AM05 predicts that Cr4Cd2CAs (P-3m1) (remark: not the ground state; doubtful) has a DOS within ~0.2 eV of E_F of 0.987 states/eV per atom.
r²SCAN gives Sc4Fe3Pd (Cmmm) a magnetic moment of 0.58 μ_B/atom.
B3PW91 gives sodium lead cobalt hydride (NaPbCoH6) (F-43m, #216) a calculated bandgap energy of 3.09 eV.
In the lab, NiPS3 (C2/m) shows an optical gap of 1.8 eV (roughly, the onset of absorption above weak d–d peaks, between 10 and 400 K, by spectroscopic ellipsometry, on a single crystal). In the lab, unstrained NiPS3 (C2/m) shows an ordered moment of 1.05 μB (for Ni, by neutron diffraction). HSEsol predicts that NiPS3 (C2/m) (+1% uniaxial strain along [100]) has a calculated direct gap E_g,dir of 2.842 eV and a maximum atom-resolved spin moment of 1.477 Bohr magnetons.
r²SCAN+D3(BJ)-ATM+SOC predicts that ordered C2Se0.5S2.5 (Pc, #7) (under an applied pressure of 2 GPa) has a m_e* of 0.81 m_0.
r²SCAN+rVV10 gives calcium tungsten titanium oxide (Ca2WTiO6) (C2/m, #12) a volume of 11.5 Å^3/atom.
HSE06 gives Hf1 La1 O6 P1 (P312, #149) a volume of 12.5 Å^3/atom.
GGA-PBEsol gives C1 N4 Si2 (Aea2, #41) ((010) biaxial strain, ε = -3%) a calculated bandgap energy of 4.24 eV.
RPA@r²SCAN gives cubic lead(II) zirconate (Pm-3m, #221) a ΔE_f of -2.64 eV atom⁻¹.
r²SCAN predicts that Ge1 Ru3 Si2 Ti3 (P-6, #174) has a DOS within ~0.2 eV of E_F of 0.588 states/eV per atom.
TM gives MoIrNi (P21/m) a ΔE_f of -0.21 eV atom⁻¹.
GGA-PBEsol gives the Co-Ir compound Co7Ir (P4/mmm, #123) a DOS within ~0.2 eV of E_F of 1.243 states/eV per atom, a spin polarisation of the electronic states near the Fermi level of -63.90 % and a maximum atom-resolved spin moment of 1.827 Bohr magnetons.